Simulation summary

PBE+D3(BJ) predicts that a sheet of In3GaTe2Se2 (space group Cm) (1 layer) has an average nearest-neighbor distance ⟨d$_{NN}$⟩ of 2.650 Å, a vertical distance between the top and bottom atoms of 5.702 Å, a cell parameter a of 4.097 Å and a b-axis length of 7.073 Å. DFT-PBEsol predicts that Ag substituting for Ni in B2 NiMn (space group Pm-3m) (1 in 16) has an electronic density of states near the Fermi level (within about 0.4 eV) of 0.783 states/eV per atom, a spin polarisation of the electronic states near the Fermi level of -43.68 %, a total magnetic moment per cell of 68.17 μB and a largest single-site spin moment (m$_{max}$) of 3.340 μB. DFT-r2SCAN predicts that Lu$_{2}$YN$_{3}$ (space group No. 71) has a calculated E$_{gap}$ of 0.34 eV. DFT-PBEsol gives YNbO$_{4}$ (space group No. 13) a m$_{e}$* of 1.79 m_0. PBE+D3(BJ) predicts that NbW$_{2}$S$_{3}$Se$_{3}$ (space group No. 8) has an average spacing between adjacent layers of 6.095 Å. HSE06@PBE gives GaAlAs$_{2}$(010) (space group No. 8) (8.0 Å thick layer) a calculated smallest valence-to-conduction band gap at the same k-point of 2.146 eV. PET-OMat-S (machine-learned potential) gives PtNiGe$_{2}$ (space group No. 14) a volume per atom of 15.3 A^3/atom. HSE03 predicts that rock salt SnSe (space group No. 225) (remark: doubtful: the gap is so narrow that the bands may be crossed or inverted) has a calculated E$_{gap}$ of 0.03 eV. Experiment gives SnSe (Pnma) a band gap of 0.85 eV (300 K, infrared absorption edge). PBE+D3(BJ) gives a nanosheet of TiS$_{2}$ (space group No. 164) (layer count 4) an average nearest-neighbor distance ⟨d$_{NN}$⟩ of 2.410 Å, a vertical distance between the top and bottom atoms of 19.57 Å and an average spacing between adjacent layers of 5.567 Å. DFT-PBEsol predicts that a neutral native Zr interstitial in ZrTiSi$_{2}$ (space group No. 31) (32-atom supercell) has an electronic density of states near the Fermi level (within about 0.4 eV) of 0.426 states/eV per atom. DFT (LDA) gives orthorhombic FeTe$_{2}$(010) (15.2 Å thick layer) (remark: doubtful) an electronic density of states near the Fermi level (within about 0.2 eV) of 0.685 states/eV per atom. DFT-HSE06 gives a Cl-for-O substitution in a sheet of MgTiO$_{3}$ (site fraction 1/18) a calculated max. energy gap near E$_{F}$ of 3.161 eV, a calculated gap between the highest occupied and lowest unoccupied levels of 1.701 eV, a total magnetic moment per cell of 1 μB and a largest single-site spin moment (m$_{max}$) of 0.448 μB.